Task: estimate the HSE06 result for TiBa3O5 (Amm2).
Answer: calculated band gap Eg 3.41 eV

Task: estimate the r2SCAN+rVV10 result for Tl2IBr (Amm2).
Answer: effective hole mass mh* along the direction of largest mass 8.07 m0, separation ΔE between the top valence band and the next lower band at the hole band edge 0.69 eV, smallest vertical gap to the next band up among states near the conduction band edge 0.52 eV and closest approach in energy of the top valence band to the next lower band around the VBM 0.29 eV

Task: estimate the r2SCAN+rVV10, from the Fermi surface result for HfTe3 (P21/m).
Answer: ⟨ωp⟩ 3.61 eV

As measured, CsAs (P-62m) has a volume of 37.44 Å³/atom (diffraction).
Q: What does r2SCAN give for CsAs (P63/mmc)?
A: The average volume per atom is 46.5 Å³ per atom.

As measured, ThGeTe (tetragonal) has a density of 8.97 g/cm³ (powder, X-ray density).
Task: estimate the r2SCAN+rVV10 result for ThGeTe (Imm2).
Answer: mass density 8.82 g cm⁻³, cohesive energy of the solid 5.46 eV per atom and electronic DOS g(EF) 0.065 per eV per atom

Task: estimate the r2SCAN+D4 result for CuHgSeCl (Pmc21).
Answer: magnetic moment 0.00 μB per atom

Q: What does r2SCAN+rVV10 give for MgLi2TeBr2 (Cmc21)?
A: The mass density is 3.23 g cm⁻³, the E_compound − E_competing phases is 54 meV per atom and the cohesive energy of the solid is 3.20 eV per atom.

Q: What does PBEsol give for Mg2CaSi3 (P6/mmm) (wavelength: 250, thickness: 10)?
A: The minimum plasma frequency over polarization directions is 5.88 eV, the reflectance at 250 nm is 74 %, the −ε1/ε2 at 250 nm is 1.65, the lightness in CIE L*a*b* colour space is 79, the a* value is 3 and the b* component in CIE L*a*b* color space is -6.

Q: What does r2SCAN+rVV10 give for Al2Ga2La (I4/mmm)?
A: The enthalpy of formation is -0.56 eV per atom.

Q: What does r2SCAN give for PdCaH (P213)?
A: The average volume per atom is 15.2 Å³ per atom.

Q: What does r2SCAN+rVV10 give for Li2Si4O9 (P2)?
A: The mass density is 2.14 g cm⁻³ and the cohesive energy of the solid is 6.10 eV per atom.

Task: estimate the a calculation of effective masses (r2SCAN on HSE06+D3's structure, without spin-orbit coupling) result for ZrHg3S2Cl6 (P21/c).
Answer: minimum eigenvalue of the hole effective-mass tensor 1.85 m0, effective hole mass mh* along the direction of largest mass 7.92 m0, separation ΔE between the top valence band and the next lower band at the hole band edge 0.10 eV, smallest vertical gap to the next band up among states near the conduction band edge 0.00 eV, closest approach in energy of the top valence band to the next lower band around the VBM 0.00 eV and absolute CBM offset between spin channels 0.00 eV

Q: What does r2SCAN give for NaBBr4 (Cmcm)?
A: The clamped-ion dielectric permittivity ε(∞) is 2.99.

Q: What does r2SCAN+rVV10 give for elpasolite AlNaK2F6?
A: The magnetic moment is 0.00 μB per atom.

Task: estimate the r2SCAN result for Lu2RuZn (P4/mmm).
Answer: mass density 11.14 g cm⁻³, cohesive energy of the solid 4.54 eV per atom and electronic DOS g(EF) 0.63 per eV per atom

Task: estimate the r2SCAN+rVV10 result for Tl2SeO3 (P321).
Answer: conduction-band effective mass 0.91 m0

Experiment gives Ga2Se3 (Cc) a band gap of 2.04 eV (β, 77 K, indirect, electroabsorption).
Q: What does GW (G0W0 from r2SCAN) give for monoclinic Ga2Se3?
A: The calculated band gap Eg is 2.45 eV.

Task: estimate the r2SCAN result for NiNaSe (P4/nmm).
Answer: visible light transmission (VLT) at 200 nm film thickness 0.0 %

In experiments on ZrTe3 (P21/m), the volume is 28.95 Å³/atom (293 K, diffraction).
Task: estimate the vdW-DF3-opt2 result for ZrTe3 (Cmcm).
Answer: average volume per atom 28.1 Å³ per atom

Task: estimate the r2SCAN+rVV10 result for AuF3 (P212121).
Answer: calculated band gap Eg 2.07 eV

Task: estimate the r2SCAN+rVV10 result for Cs2SiTe3 (C2/m).
Answer: enthalpy of formation -0.84 eV per atom

Q: What does the Bethe-Salpeter equation (on r2SCAN's bands) give for anhydrite (CaSO4) (Cmcm) (gap: G0W0)?
A: The Eb^BSE (lowest singlet exciton) is 1.515 eV, the E(first bright exciton) − E(S1) is 6 meV, the energy of the first non-dark singlet exciton relative to the lowest singlet is 6 meV, the total oscillator strength per unit volume of the lowest-energy bright exciton is 1.75 per nm³ and the lowest bright exciton oscillator strength for optimally polarised light is 5.3 per nm³.

Task: estimate the r2SCAN+rVV10 result for BaAuBi (P63/mmc).
Answer: magnetic moment 0.00 μB per atom

As measured, YPd2Sn (Fm-3m) has an electron–phonon coupling constant of 0.7 (polycrystal, by McMillan's formula, inverted McMillan formula from Tc and the Debye temperature).
Q: What does linear response in PBEsol give for YPd2Sn (Fm-3m)?
A: The electron-phonon coupling constant λ is 1.37.